Computed values

r2SCAN+D3(BJ)-ATM gives yttrium-site calcium (Ca$_\text{Y}$) in M'-YTaO$_{4}$ (1 out of 4) a substitution energy E$_{sub}$ of 4.54 eV.
In the lab, bulk ScVO4 (I41/amd) shows an optical gap of 3.49 eV (77 K, lowest band of the luminescence excitation spectrum). LDA gives a (001)-oriented surface of scheelite-type ScVO$_{4}$ (13.2 Å slab) a calculated minimum direct band gap of 2.446 eV.
r2SCAN gives rhombohedral Ba$_{3}$SrPd$_{2}$Au (space group No. 160) an E$_{f}$ of -0.55 eV/atom.
HISS+SOC gives a (010)-oriented surface of orthorhombic KLi$_{2}$Sb (space group No. 59) (14.0 Å slab) an electron affinity χ of 1.69 eV.